{"formula": "PdLaRbO3", "sg": "No. 44", "xc": "MACE-MPA-0 (machine-learned potential)", "volume [Å³ per atom]": 16}
{"formula": "Pb2CdZnO4", "sg": "No. 107", "xc": "rVV10", "volume [Å³ per atom]": 18}
{"formula": "NiCoFe2", "sg": "No. 123", "case": "pressurized to 5 GPa", "xc": "PBEsol", "remark": "doubtful", "net magnetic moment [μB per atom]": 1.9}
{"formula": "Ga4TeSe2S", "sg": "No. 156", "xc": "SevenNet-l3i5+D3(BJ) (machine-learned potential)", "shear modulus (Hill average) [GPa]": 10.92, "Young's modulus (Hill average) [GPa]": 29.07, "elastic constant C11 [GPa]": 62.41, "elastic constant C12 [GPa]": 27.39, "elastic constant C13 [GPa]": 13.88, "elastic constant C33 [GPa]": 37.12}
{"formula": "Ir6TaBaSi4", "sg": "No. 191", "xc": "LDA", "remark": "doubtful: it includes the strain energy of another functional's geometry", "formation energy [eV per atom]": -0.4}
{"formula": "YCs2AsSe", "sg": "No. 187", "xc": "PET-OMat-S (machine-learned potential)", "remark": "doubtful: it relaxed to a cell whose proportions differ from the given one's by over 8%; without LO-TO splitting", "highest zone-center phonon frequency [cm⁻¹]": 220}
{"formula": "H2FeO2", "sg": "No. 164", "xc": "LDA+U", "shear modulus (Hill average) [GPa]": 39.79, "Young's modulus (Hill average) [GPa]": 101.3, "elastic constant C11 [GPa]": 163.6, "elastic constant C12 [GPa]": 69.86, "elastic constant C13 [GPa]": 34.20, "elastic constant C33 [GPa]": 99.45}
{"formula": "Ga2Li2Se3S", "sg": "No. 8", "case": "biaxially strained by +1% in the (001) plane", "xc": "PBEsol", "lattice constant a [Å]": 13.52, "lattice constant b [Å]": 3.967, "lattice constant c [Å]": 6.730, "density [g/cm³]": 3.951, "mean distance to the nearest neighbour [Å]": 2.353, "shortest distance from Ga to its first shell of neighbours [Å]": 2.275}
{"formula": "Al2Ga2GeO8", "sg": "No. 12", "case": "-1.2% uniaxial deformation along [001]", "xc": "PBE", "volume [Å³ per atom]": 11}
{"formula": "PbSiGe2", "sg": "R3m", "case": "+1.6% uniaxial strain along [0001]", "xc": "PBE", "lattice constant a [Å]": 4.213, "lattice constant c [Å]": 21.45, "density [g/cm³]": 5.749, "mean distance to the nearest neighbour [Å]": 2.527, "shortest distance from Ge to its first shell of neighbours [Å]": 2.433, "longest distance from Ge to its first shell of neighbours [Å]": 2.810}
{"formula": "Hf2PtNiGe2", "sg": "P-4m2", "xc": "PBE", "formation energy [eV per atom]": -0.8}
{"formula": "AlInCdO4", "sg": "No. 160", "xc": "PBE", "remark": "doubtful: the differences between the cells may be largely numerical noise or rounding", "hole mass (harmonic mean over directions) [m_e]": 2.920}
{"formula": "ordered Mg0.5Zn0.5Se", "sg": "No. 156", "xc": "LDA", "formation energy [eV per atom]": -0.9}
{"formula": "Zn3HgS2Se2", "sg": "No. 38", "case": "+2% biaxial (010) strain at constant perpendicular cell length", "xc": "PBEsol", "mean distance to the nearest neighbour [Å]": 2.418, "shortest distance from Se to its first shell of neighbours [Å]": 2.472, "longest distance from Se to its first shell of neighbours [Å]": 2.620}
{"formula": "ZrSiO4", "sg": "No. 216", "xc": "B3LYP", "calculated smallest direct gap [eV]": 6.670}
{"formula": "hcp V", "sg": "P63/mmc", "xc": "revTPSS", "density of states within about 0.2 eV of the Fermi level [states/eV per atom]": 1.706}
{"formula": "MoBaO2S", "sg": "No. 123", "xc": "MACE-MPA-0 (machine-learned potential)", "elastic constant C44 [GPa]": 29.87, "Poisson's ratio (Hill average)": 0.275, "longitudinal speed of sound in a polycrystal [km/s]": 5.269, "transverse speed of sound in a polycrystal [km/s]": 2.935, "elastic Debye temperature [K]": 371.6}
{"formula": "ScLaSi2O7", "sg": "No. 5", "xc": "PBEsol", "remark": "doubtful: it includes the strain energy of another functional's geometry", "formation energy [eV per atom]": -3.2}
{"formula": "ordered Ga0.5Al0.5Sb", "sg": "No. 115", "xc": "LDA", "volume [Å³ per atom]": 28}
{"formula": "SnF4", "sg": "No. 139", "case": "pressurized to 2 GPa", "xc": "HSE06@PBE", "calculated smallest direct gap [eV]": 5.733}
{"formula": "ordered WSe0.25S1.75", "sg": "No. 8", "case": "biaxially strained by -1% in the (100) plane", "xc": "PET-OMat-S+D3(BJ) (machine-learned potential)", "energy relative to the unstrained cell [meV/atom]": 3.054, "mean in-plane stress, positive in tension [GPa]": -2.757}
{"formula": "α-cristobalite SiO2", "xc": "MACE-MPA-0+D3(BJ) (machine-learned potential)", "formation energy [eV per atom]": -3.0, "expt.": "formation enthalpy -909.5 kJ/mol (α-cristobalite, 298 K)"}
{"formula": "Ru", "sg": "No. 229", "xc": "r²SCAN", "volume [Å³ per atom]": 14, "expt.": "Ru (P63/mmc): volume 13.55 Å³/atom (diffraction)"}
{"formula": "K6CTe", "sg": "No. 187", "xc": "PBE", "remark": "doubtful: it includes the strain energy of another functional's geometry", "formation energy [eV per atom]": 0.3}